Simulation summary

Q: What does LDA give for magnesium tin nitride(112̄0) in R3m (8.4 Å thick)?
A: The surface energy is 1.60 J/m2.

Experimentally, SnS2 (P-3m1) has an electron affinity of 4.16 eV (single crystal, 300 K, slight surface contamination, possible band bending, XPS and IPES).
Task: estimate the PBE+D3(BJ) result for a sheet of 4H-SnS2 in P63mc (1 layer).
Answer: electron affinity 5.18 eV

Q: What does optB88-vdW give for Cr-site In in Mo₃CrN₄ in P3̄m1 (1 out of 4)?
A: The density of states within about 0.4 eV of the Fermi level is 0.474 states/eV per atom.

Q: What does r2SCAN+rVV10 give for orthorhombic nickel germanide(0 0 1) (11.5 Å thick)?
A: The work function is 4.56 eV.

Task: estimate the HSE06@PBE result for a neutral Hf antisite on the Zr site in HZO in P2₁/m (24 atoms per supercell).
Answer: calculated widest gap near the Fermi level 6.314 eV and calculated gap between filled and empty levels 6.314 eV

Q: What does HSE06@PBE give for SnSiO₄(0 1 0) in Cmmm (9.7 Å thick)?
A: The calculated band gap is 3.04 eV.

Q: What does r2SCAN give for Sc₂CSe(112̄0) in R3m (5.7 Å thick)?
A: The electron affinity is 2.68 eV.

Q: What does PBEsol give for HfZr₅N₆O₃ in Cm (remark: doubtful)?
A: The energy of formation is -2.23 eV/atom.

Task: estimate the PBE result for the (10-10) surface of w-BN in P63mc (6.6 Å film).
Answer: ionization energy 5.80 eV

Q: What does PBE give for Cd₄Te₃S in P4̄3m?
A: The volume is 34.0 Å³/atom.

Task: estimate the PET-OMat-S (machine-learned potential) result for the (1 1 0) surface plane of altaite (lead telluride) (6.9 Å thick).
Answer: surface energy 0.42 J/m2

Task: estimate the PBE result for Li₂ClBr(1 1 0) in P4/mmm (21.4 Å thick).
Answer: mean distance to the nearest neighbour 2.593 Å, distance between the film's outermost nuclei 19.13 Å and shortest distance between two atoms 2.423 Å

Task: estimate the PBE result for Sr₃CrN₃(0001) in P6₃/m (7.9 Å thick) (remark: doubtful).
Answer: surface energy 0.64 J/m2

Task: estimate the PBE result for a neutral Te antisite on the Mo site in HfMoSe₃Te in P3m1 (24-atom simulation cell, with respect to the elemental phases) (remark: doubtful: it includes the strain energy of another functional's geometry).
Answer: defect formation energy 4.19 eV

Q: What does PBEsol give for O-site F (next to 1 Ga) in Sc₂InGaO₆ in Cm (1 out of 18) (remark: doubtful: it includes the strain energy of another functional's geometry)?
A: The substitution energy is 0.75 eV.

Task: estimate the PBE result for cubic rubidium borohydride in F4̄3m (remark: doubtful).
Answer: volume 14.5 Å³/atom

Measurements on TiN (Fm-3m) find a work function of 3.74 eV.
Task: estimate the rev-vdW-DF2 result for the (001) surface of rock-salt TiN in Fm-3m (4.2 Å film).
Answer: work function 3.17 eV

Task: estimate the PW91 result for Pb4S2SeTe in R3m (under -2% of biaxial strain in the (0001) plane).
Answer: calculated widest gap near the Fermi level 0.245 eV and calculated gap between filled and empty levels 0.245 eV

Q: What does PBEsol give for substitutional Li in face-centered cubic silver (1 out of 27) (remark: doubtful)?
A: The density of states within about 0.4 eV of the Fermi level is 0.274 states/eV per atom.

Task: estimate the WC result for the (11-20) surface of Si3C in R3m (4.9 Å film).
Answer: work function 4.95 eV

Q: What does PBEsol give for a neutral vacant Ge site (site 3 of 3) in SiGe₃ in P6̄m2 (32 atoms per supercell)?
A: The mean outward shift of the defect site's first shell of neighbours is -0.323 Å and the largest shift of a host atom is 0.351 Å.

Q: What does r2SCAN give for a neutral vacant K site in KBe₂BO₃F₂ in R32 (36-atom simulation cell, with respect to the elemental phases)?
A: The defect formation energy is 7.12 eV.

Measurements on ZnS (F-43m) find a bulk modulus of 77.1 GPa.
Q: What does Stillinger-Weber (force field) give for zinc blende ZnS?
A: The bulk modulus is 79 GPa.

Measurements on bulk ZnSe (F-43m) find a band gap of 2.67 eV (300 K, direct).
Q: What does HSE06@PBE give for zinc blende ZnSe(1 1 0) (10.0 Å thick)?
A: The calculated band gap is 2.81 eV.